Within PET-OMat-S (machine-learned potential), CdHgSeTe [R3m] is found to have a volume of 33.4 Å³ per atom.
InSc2N3 [Immm] was studied in PBE, where its bulk modulus equals 184 GPa.
3R-MoSSe [R3m] (-1% biaxial strain in the (0001) plane) was studied in optB88-vdW, where its energy relative to the unstrained cell equals 2.891 meV/atom and its mean in-plane stress, positive in tension equals -2.366 GPa.
B2 PdCu [#221] was studied in AM05, where its bulk modulus equals 182 GPa.
Within r²SCAN+D3(BJ), monoclinic InSb3Te6 [#8] (sheared by +3.6% between the [001] and [010] axes) is found to have an energy relative to the unstrained cell of 2.732 meV/atom and a shear stress of 0.749 GPa.
wurtzite ZnS [P63mc] (-3.6% uniaxial strain along [11-20], other dimensions held) was studied in PBEsol+D3(BJ), where its mean electron mass equals 0.18 electron masses. Experimentally, unstrained ZnS (P63mc) has an electron mass of 0.28 m_e (experimental value quoted from Madelung's 1992 compilation).
Within PBE, monoclinic ZnAl2P2I2 [#5] ((001)-plane biaxial strain: -2%) is found to have a lattice constant a of 7.861 Å, a lattice constant b of 11.36 Å, a lattice constant c of 5.813 Å, a density of 3.707 g/cm³, a mean distance to the nearest neighbour of 2.420 Å and a shortest distance from P to its first shell of neighbours of 2.289 Å.
rhombohedral ordered RuGe0.25Si0.75 [#146] was studied in HSEsol (remark: doubtful: the step to a band edge, which was taken from another method's bands, may not hold here), where its theoretical band gap equals 0.58 eV.
Within PBE, bcc Co is found to have a net moment of 1.77 μB per atom. In experiments on it, the saturation moment per atom is 1.41 μB (bcc).
monoclinic Ir2Pd2Si3Ge [#6] was studied in LDA (remark: doubtful: it includes the strain energy of another functional's geometry), where its energy of formation equals -0.62 eV per atom.
A free-standing 2D crystal of PbSnCl4 (+4% uniaxial strain along the shortest lattice vector) was studied in PBE, where its theoretical band gap equals 2.38 eV.
trigonal MgBrI [#156] (uniaxially strained by +1.6% along [11-20]) was studied in PBE+D3(BJ), where its volume equals 30.1 Å³ per atom.
CdIn [P-6m2] was studied in PET-OMAD-S (machine-learned potential), where its energy of formation equals 0.04 eV per atom.
Within r²SCAN+rVV10, trigonal ZnGe2SnO5 [#156] is found to have a lowest optical phonon at the zone centre (negative if imaginary) of 16.23 cm⁻¹.
Within PBE+D3(BJ), Sc2F3Br3 [R3] is found to have a volume of 23.1 Å³ per atom.
orthorhombic Al3GaSb2As2 [#35] (under biaxial strain of +3.6% in the (001) plane, other dimensions fixed) was studied in SCAN (remark: doubtful), where its mean electron mass equals 0.12 electron masses.
rhombohedral LaAlO3 [R-3c] (+0.75% uniaxial strain along [11-20]) was studied in PBEsol, where its volume equals 10.8 Å³ per atom. As measured, unstrained LaAlO3 (R-3c) has a volume of 11.05 Å³/atom (diffraction).
Within SCAN, trigonal PbGe [#156] is found to have a volume of 31.5 Å³ per atom.
orthorhombic Hf2TiO6 [#71] was studied in PBE, where its volume equals 10.4 Å³ per atom.
Within PBEsol, tetragonal Tl2TaNbO6 [#123] (uniaxially strained by +1% along [110]) is found to have a volume of 13.2 Å³ per atom.
Within PBE, low-temperature Mn4Al11 ((100)-plane biaxial strain: +3.6%) is found to have a largest spin moment on one atom of 1.905 μB, an energy relative to the unstrained cell of 24.35 meV/atom and a mean in-plane stress, positive in tension of 7.136 GPa.
Within PBE, tetragonal Ba2Sb [#139] (sheared by +1.8% between the [110] and [001] axes) is found to have a density of states within about 0.2 eV of the Fermi level of 0.606 states/eV per atom, an energy relative to the unstrained cell of 0.504 meV/atom and a shear stress of 0.207 GPa.
Within CHGNet 0.3.0 (machine-learned potential), monoclinic ordered Mg0.25Zn0.75O [#8] (at a pressure of 5 GPa) is found to have a volume of 11.9 Å³ per atom.
Within MACE-MPA-0 (machine-learned potential), monoclinic CoNi3GeSi3 [#6] ((010)-plane biaxial strain: +1%) is found to have a volume of 12.4 Å³ per atom.
Within SevenNet-0 (machine-learned potential), trigonal Cu2MgSiO4 [#164] is found to have a volume of 10.9 Å³ per atom.
Within PBEsol, tetragonal Ti7C3N4 [#107] (at a pressure of 3 GPa) is found to have a lattice constant a of 2.988 Å, a lattice constant c of 29.64 Å, a density of 5.359 g/cm³, a mean distance to the nearest neighbour of 2.103 Å, a shortest distance from N to its first shell of neighbours of 2.086 Å and a longest distance from N to its first shell of neighbours of 2.135 Å.
Within r2SCAN, MgCdGeSiO6 [R3] (+1.5% biaxial strain in the (0001) plane) is found to have a hole mass (harmonic mean over directions) of 2.097 m_e, an energy relative to the unstrained cell of 6.362 meV/atom and a mean in-plane stress, positive in tension of 7.008 GPa.
Within PBEsol, cubic Fe3GaC [#221] (nonmagnetic calculation) (remark: doubtful) is found to have a density of states within about 0.4 eV of the Fermi level of 1.236 states/eV per atom.
Within PBEsol, cubic ThPt3 [#221] is found to have a density of states within about 0.2 eV of the Fermi level of 0.553 states/eV per atom, a mean Fermi velocity of 2.033 10⁵ m/s, a shear modulus (Hill average) of 55.21 GPa, a Young's modulus (Hill average) of 151.8 GPa, an elastic constant C11 of 280.2 GPa and an elastic constant C12 of 162.6 GPa.
tetragonal TlGaSeTe [#127] was studied in WC (remark: doubtful: it includes the strain energy of another functional's geometry), where its energy relative to the Fmmm order equals -4.174 meV/atom.
wurtzite AlAs [#186] was studied in PBEsol+D3, where its volume equals 22.9 Å³ per atom. As measured, AlAs (F-43m) has a volume of 22.67 Å³/atom (diffraction).
monoclinic Si [#12] was studied in PBE (remark: doubtful: the gap is so narrow that the bands may be inverted), where its hole mass (harmonic mean over directions) equals 0.241 m_e. Experiment gives Si (phase not stated) a hole mass of 0.16 m_e (lowest hole mass).